Calculated properties

Crystal & Space group & Case & Method & Result & observed \\
\hline
B1 AlN & - & - & GGA-PBEsol & unit-cell parameter a 4.045 angstrom & a = 4.045 Å (powder) \\
CdPb2Sn3Te5S & P1 & - & GGA-PBEsol & unit-cell parameter a 4.351 angstrom; unit-cell parameter b 8.714 angstrom; cell parameter along the c axis 9.915 angstrom; crystal density 7.192 g/cm3; nearest-neighbor distance averaged over all atoms 2.959 angstrom; average nearest-neighbor distance around S (CN = 6) 2.939 angstrom & - \\
hexagonal Ta2N & P-31m, No. 162 & As on the N site (AsN) (site 2 of 2), 1 in every 9 substituted & r²SCAN & unit-cell parameter a 5.374 angstrom; cell parameter along the c axis 5.003 angstrom; average of the 6 shortest interatomic distances from the doping site 2.439 angstrom; relative change in volume per atom 4.680 % & - \\
ScCrS3 & R-3 & Hf substituting for Sc, 1 in 6 & r²SCAN & unit-cell parameter a 6.246 angstrom; cell parameter along the c axis 16.98 angstrom; average of the 6 shortest interatomic distances from the doping site 2.542 angstrom; relative change in volume per atom 0.287 % & - \\